r2SCAN meta-GGA gives tetragonal YSi2 ((110) biaxial strain, ε∥ = +3%, ε⊥ = 0) a lowest optical phonon at the zone centre (negative if imaginary) of 91.33 cm⁻¹.
PET-OMAD-S (machine-learned potential) predicts that PtCuPTe2 (space group Cmc2_1, orthorhombic) has a volume of 21.4 Å³/atom.
revTPSS gives Cr4Ru (space group I4/m, tetragonal) a density of states within about 0.2 eV of the Fermi level of 1.148 states/eV per atom.
Measurements on CoGa (Pm-3m) at ambient pressure find a volume of 11.98 Å³/atom (diffraction). PET-OMAD-S (machine-learned potential) gives B2 CoGa (space group Pm-3m, cubic) (external pressure of 6 GPa) a volume of 11.1 Å³/atom.
DFT-LDA predicts that HfTi2N2 (space group Immm, orthorhombic) has a volume of 11.8 Å³/atom.
HSE06 hybrid DFT predicts that SnPbGe4S2Te4 (space group Cm, monoclinic) ((001) in-plane biaxial strain of +3%) (remark: without LO-TO splitting) has a highest zone-center phonon of 224 cm-1.
DFT (PBEsol) predicts that CaMgSeS (space group Amm2, orthorhombic) has a formation energy of -1.64 eV/atom.
SevenNet-0 (machine-learned potential) predicts that ordered PbHf0.5Zr0.5O3 (space group P1, triclinic) has a volume of 14.8 Å³/atom.
r2SCAN meta-GGA predicts that Sn3Cu2In (space group P-6m2, hexagonal) has a formation energy of 0.24 eV/atom.
SOGGA predicts that ordered Cd0.5Hg0.5S0.5Te0.5 (space group Pmm2, orthorhombic) has a volume of 29.1 Å³/atom.
PBEsol+D3(BJ) gives Mg6La4CuAg (space group Fmm2, orthorhombic) (remark: doubtful: it includes the strain energy of another functional's geometry) a formation energy of -0.03 eV/atom.
DFT (PBEsol) gives BiInS3 (space group P21/m) (-0.8% biaxial strain in the (010) plane) a static dielectric constant of 32.5.
HSE06 hybrid DFT predicts that Cu2HgIn2Se3S2 (space group Cm, monoclinic) has a calculated smallest direct gap of 0.703 eV.
PET-OMAD-S (machine-learned potential) predicts that Cs2Ag2HfSe3S (space group P1, triclinic) has a formation energy of -1.01 eV/atom.
DFT (PBEsol) gives ordered CdS0.4Se0.4Te0.2 (space group R3m, rhombohedral) (remark: without LO-TO splitting) a highest zone-center phonon of 227 cm-1.
DFT-LDA gives 3R-MoS2 (space group R3m) a lowest optical phonon at the zone centre (negative if imaginary) of 291.5 cm⁻¹.
Measurements on unstrained SbNbO4 (Pna21) find a band gap of 3.1 eV (powder, diffuse reflectance). HSEsol predicts that SbNbO4 (space group Cmc2_1, orthorhombic) ((001) in-plane biaxial strain of -1.6%) has a calculated smallest direct gap of 3.501 eV.
DFT-LDA predicts that CsCd2GaSe4 (space group I-42m, tetragonal) has a volume of 27.9 Å³/atom.
DFT (PBEsol) predicts that Mo4GaC2As (space group P-6m2) (on the lattice of V4GaC2As) has a resistivity at 300 K of 38.6 μΩ cm.
r²SCAN+rVV10 gives Ag2Bi2O2SSe (space group P4mm, tetragonal) a hole mass (harmonic mean over directions) of 0.463 m_e.
Measurements on unstrained Fe2CoGe (F-43m) find a saturation moment per atom of 1.35 μB (polycrystal, 5 K, SQUID magnetometry at 5 T). HSE06 hybrid DFT gives Fe2CoGe (space group P4/mmm, tetragonal) ((100) in-plane biaxial strain of -0.5%) a magnetic moment of 2.01 μB/atom.
HSE06 hybrid DFT gives ordered In0.25Al0.75As0.25Sb0.75 (space group Cm, monoclinic) a calculated band gap of 1.01 eV.
DFT (PBEsol) predicts that GaAl5N5P (space group P3m1) has a lowest optical phonon at the zone centre (negative if imaginary) of 55.09 cm⁻¹.
DFT-LDA gives Rb2LiAlF6 (space group P-3m1, trigonal) (remark: doubtful: it includes the strain energy of another functional's geometry) a formation energy of -3.41 eV/atom.
DFT (PBEsol) predicts that Mg2ZnCo2O5 (space group Imm2, orthorhombic) has a volume of 11.6 Å³/atom.
WC predicts that Na2Li2SrP2 (space group R-3m, rhombohedral) has a calculated smallest direct gap of 1.200 eV.
r2SCAN meta-GGA predicts that Ba2AuAs (space group Fm-3m, cubic) has a lowest optical phonon at the zone centre (negative if imaginary) of 56.80 cm⁻¹, a mean lattice thermal conductivity at 300 K of 1.025 W/(m K) and a mean lattice thermal conductivity at 300 K with a single isotope of each element of 1.026 W/(m K).
In experiments on TaNi2Ga (Fm-3m), the volume is 13.05 Å³/atom (diffraction). PET-OMat-S (machine-learned potential) predicts that TaNi2Ga (space group P4/mmm, tetragonal) has a volume of 13.3 Å³/atom.
DFT-LDA gives ordered Cd0.5Zn0.5S0.5Se0.5 (space group R3m, rhombohedral) (remark: doubtful: it includes the strain energy of another functional's geometry) a formation energy of -0.64 eV/atom.
HSE06 hybrid DFT gives SrPtPdGa2 (space group I-4m2) a density of states within about 0.2 eV of the Fermi level of 0.393 states/eV per atom.
rev-vdW-DF2 gives ordered Zn2AsI0.5Br0.5 (space group I-4, tetragonal) a hole mass (harmonic mean over directions) of 0.614 m_e.
DFT (PBEsol) predicts that VZn2 (space group P6/mmm, hexagonal) (remark: not the ground state; doubtful) has a bulk modulus of 143 GPa.